DFT results

| Crystal | Symmetry | Case | Method | Remark | Result | observed |
|---|---|---|---|---|---|---|
| MgAgAs-type LuNiSb | - | 4 GPa | PBEsol | - | calculated band-gap energy 0.23 eV | - |
| Mg3RhGa2 | Immm | +2% strain along [100], no Poisson relaxation | HSE06 | doubtful: it relaxed to a cell whose proportions differ from the given one's by over 8%; without LO-TO splitting | top zone-centre optical mode 282 cm^-1 | - |
| Cd3ZnSTe3 | R3m | under biaxial strain of +1.5% in the (11-20) plane | PET-OMat-S+D3(BJ) (machine-learned potential) | - | lowest optical phonon frequency at Γ (imaginary shown as negative) 21.91 cm^-1 | - |
| SnGeN2 | I-42d | - | r²SCAN | - | lowest optical phonon frequency at Γ (imaginary shown as negative) -265.0 cm^-1 | - |
| Li2LaBiSe2S2 | P2/m | - | LDA | - | mean atomic volume 22.2 Å^3/atom | - |
| FePb2 | I4/mcm | - | TM | - | magnetic moment per atom 0.77 Bohr magnetons per atom | - |
| K3Sc3Se2STe3 | Cm | +1.6% uniaxial deformation along [100] | PBEsol | - | lowest optical phonon frequency at Γ (imaginary shown as negative) 79.38 cm^-1 | - |
| ZnSiO3 | Amm2 | - | MACE-MPA-0 (machine-learned potential) | - | VRH shear modulus G 43.72 GPa; VRH Young's modulus 114.5 GPa; Poisson's ratio from the Hill-averaged bulk and shear moduli 0.309; polycrystalline longitudinal sound velocity 6.746 km s⁻¹; polycrystalline transverse sound velocity 3.548 km s⁻¹; θD^el 495.7 K | - |
| Mo4N3 | Cmmm | - | r²SCAN | - | volumetric mass density 9.272 g cm⁻³; ⟨dNN⟩ 2.147 Å; lattice parameter a 6.072 Å; lattice parameter b 8.489 Å; cell length c 2.959 Å; mean first-shell distance at the Mo site 2.179 Å | - |
| In3Ga2Al2Sb7 | I-4m2 | - | HISS | - | lowest optical phonon frequency at Γ (imaginary shown as negative) 35.14 cm^-1 | - |
| CsCuTe | P63/mmc | - | r²SCAN | - | lowest optical phonon frequency at Γ (imaginary shown as negative) 44.33 cm^-1; average lattice thermal conductivity at room temperature 2.019 W m-1 K-1; in-plane (⊥ c) lattice thermal conductivity at room temperature 2.378 W m-1 K-1; c-axis phonon thermal conductivity κph at room temperature 1.301 W m-1 K-1; orientation-averaged phonon thermal conductivity at room temperature for isotopically pure material 2.030 W m-1 K-1 | - |
| Zr3Nb3N4 | R32 | - | r²SCAN | doubtful | ρab (phonon-limited, 300 K) 153.8 μΩ·cm; phonon-limited resistivity along the c axis at room temperature 185.5 μΩ·cm; electron-phonon coupling strength λ 1.302; mean free path le of conduction electrons at room temperature 1.406 nm | - |
| 3C-SiC | F-43m | - | HISS | - | calculated band-gap energy 2.75 eV | band gap = 2.4 eV (3C, indirect, low temperature) |
| K2MgH3F | Immm | under biaxial strain of -1% in the (001) plane | r²SCAN | - | calculated band-gap energy 4.14 eV | - |
| CdZnIn4O8 | R3m | - | r²SCAN | - | electron band mass 0.19 m0 | - |
| Ba2SrTi3O9 | P3m1 | - | PBEsol | - | VRH shear modulus G 60.45 GPa; VRH Young's modulus 157.5 GPa; stiffness matrix element C11 279.6 GPa; stiffness matrix element C12 87.70 GPa; stiffness matrix element C13 52.71 GPa | - |
| BaZrO3 | Imma | - | PBEsol | - | mean atomic volume 14.6 Å^3/atom | BaZrO3 (Pm-3m): volume = 14.73 Å³/atom (diffraction) |
| Sn2GePb5 | Pm | under biaxial strain of +3% in the (001) plane | PBEsol | doubtful | strain energy per atom 12.07 meV atom⁻¹ | - |
| RbNa2BN2 | I4/mmm | - | MS1 | - | calculated Eg (direct) 2.969 eV | - |
| HfZr2MoN4 | P3m1 | - | r²SCAN+SOC | - | N(E) within ~0.2 eV of EF 0.516 states/eV per atom | - |
| HfTiB4 | P6/mmm | SL with (m, n) = (2, 2) | HSEsol+SOC | - | calculated band-gap energy 0.00 eV | - |
| Ag2Al2TeSe3 | C2 | - | HSE06 | - | lattice parameter a 12.68 Å; lattice parameter b 6.058 Å; cell length c 6.169 Å; volumetric mass density 5.017 g cm⁻³; ⟨dNN⟩ 2.496 Å; angle between the a and c axes of the conventional cell 117.6 degrees | - |
| C49 ZrSi2 | - | +3% uniaxial deformation along [100] | r²SCAN | - | mean atomic volume 17.0 Å^3/atom | unstrained ZrSi2 (Cmcm): volume = 16.79 Å³/atom (diffraction) |
| Ti5Si | R32 | - | r²SCAN+D3(BJ)-ATM | - | mean atomic volume 15.9 Å^3/atom | - |